When Pb4Si5Ge3 [P3m1] is calculated with DFT (PBE), the E_mix (ref. PbGe2 and PbSi2, both P-6m2) is 18.32 meV/atom.
We ran SevenNet-0+D3(BJ) (machine-learned potential) on CdCl2 [P-3m1, No. 164] and found that its compression modulus is 18 GPa.
We ran PBE+D3(BJ) on a sheet of NbSTe [R3m, No. 160] (number of layers: 1) and found that its cleavage energy E_cl is 0.66 J m-2.
We ran AM05 on the (11-20) surface plane of NiPt [P-6m2, No. 187] (film thickness 8.0 Å) and found that its magnetic moment is 0.57 μB per atom.
When Li2ScTa [Pmm2, No. 25] is calculated with MACE-MPA-0 (machine-learned potential), the compression modulus is 49 GPa.
When L12 NbIr3 is calculated with PET-OMAD-S (machine-learned potential), the formation energy is -0.60 eV atom⁻¹.
We ran GLLB-SC on a sheet of Hf2ZrSe6 [C2/m, No. 12] (thickness of 2 layers) and found that its calculated bandgap is 1.02 eV.
We ran revTPSS on Pb_Al in GaAlO3 [R-3, No. 148] (1 of 8 replaced) and found that its total magnetic moment per cell is 0.926 μB and its maximum local spin moment is 0.249 μB.
In experiments on Ni (Fm-3m), the mean surface energy is 2.28 J/m². We ran MEAM (force field) on the (10-10) surface of hcp Ni [P63/mmc] (16.9 Å film) and found that its E_surf is 1.67 J m-2.
When Y3In3AlGaN8 [Cm, No. 8] is calculated with DFT (LDA), the effective mass of electrons is 0.18 m₀.
Measurements on NiSi3P4 (I-42m) find a = 5.155, c = 10.345 Å (tetragonal famatinite type, 300 K, powder XRD). We ran DFT (PBEsol) on NiSi3P4 [I-42m, No. 121] and found that its lattice constant a is 5.162 Å and its lattice parameter c is 10.35 Å.
We ran DFT (PBE) on the (110) surface plane of PbGe [F-43m, No. 216] (film thickness 13.7 Å) (remark: doubtful) and found that its density of states within about 0.2 eV of the Fermi energy is 0.221 states/eV per atom.
When HfZrTi2O8 [P-1] is calculated with AM05, the calculated bandgap is 2.13 eV.
When neutral N_i in Hf2S [P6_3/mmc, No. 194] (Hf-rich limit, 24-atom supercell) is calculated with PET-OMAD-S (machine-learned potential), the E_form is -3.95 eV.
When a sheet of MgGeBr6 [R3, No. 146] (thickness of 2 layers) is calculated with PBEsol+D3(BJ) (remark: doubtful), the E_vac − E_CBM is 5.53 eV.
When neutral V_C in Ge3C [P3m1, No. 156] (36-site supercell) is calculated with GFN1-xTB (tight binding), the density of states within about 0.4 eV of the Fermi energy is 0.134 states/eV per atom.
We ran PET-OMat-S (machine-learned potential) on the (110) surface plane of TaVRu2 [P4/mmm, No. 123] (film thickness 6.2 Å) and found that its E_surf is 2.62 J m-2.
We ran PET-OMat-S (machine-learned potential) on Ag2As2S3Te2Se [Cm, No. 8] (remark: doubtful: the cell and its end members may not have kept one structure) and found that its E_mix (ref. Ag2As2S3Te3 and Ag2As2S3Se3, both Cm) is -0.059 meV/atom.
When the (010) surface of Ga3AlAs4 [Cm] (8.2 Å film) is calculated with DFT (PBE), the average nearest-neighbor distance is 2.474 Å, the geometric slab thickness excluding atomic radii is 6.641 Å and the shortest interatomic contact is 2.450 Å.
When HgZnSe2 [P63mc] is calculated with PET-MAD-S 1.6 (machine-learned potential), the C44 is 17.78 GPa, the polycrystalline Poisson's ratio ν (Hill average) is 0.334, the polycrystalline P-wave velocity is 3.400 km/s, the v_t (polycrystal) is 1.696 km/s and the θ_D from elastic constants is 191.0 K.
We ran DFT (PBE) on I_S in CdZnSSe [P3m1, No. 156] (biaxially strained by -1% in the ordered crystal's own (0001) plane, 1 out of 9) and found that its substitution energy E_sub is 1.64 eV.
We ran vdW-DF-cx on the (010) surface plane of TaW [Cmmm, No. 65] (film thickness 9.3 Å) and found that its density of states within about 0.2 eV of the Fermi energy is 0.781 states/eV per atom.
When B1 RbH is calculated with DFT (PBEsol), the ε(0) is 8.4.
Experiment gives TiO (cubic, Fm-3m) a formation enthalpy of -519.7 kJ/mol (298 K). We ran DFT (LDA) on TiO [P-6m2, No. 187] (remark: doubtful: it includes the strain energy of another functional's geometry) and found that its formation energy is -3.01 eV atom⁻¹.